cubic IrCoZnGa (No. 216); AM05; calculated band gap 0.0 eV
tetragonal K₂BiOF₅ (No. 107); HSE06; calculated band gap 4.0 eV
SnTeS4 (P2/m); DD-RSH-CAM; calculated band gap 1.4 eV
NaZrO3 (C2/m); LDA; calculated band gap 3.0 eV
manganese aluminum boride MAB phase; PBEsol; calculated band gap 0.0 eV; vs lab value: band gap = 0 eV (metallic, no gap)
triclinic MgCdGe₂P₃As (No. 1), +4.5% uniaxial strain along [010], other dimensions held; HSE06; calculated band gap 1.5 eV
orthorhombic ZrSi₂C₃ (No. 44), -3% uniaxial strain along [010]; HSE06; calculated band gap 1.3 eV
L21 CrCo₂Al, +1% biaxial strain in the (001) plane; HSE06; calculated band gap 0.0 eV; vs lab value: unstrained CrCo2Al (L2_1, Fm-3m): band gap = 0 eV (metallic, no gap)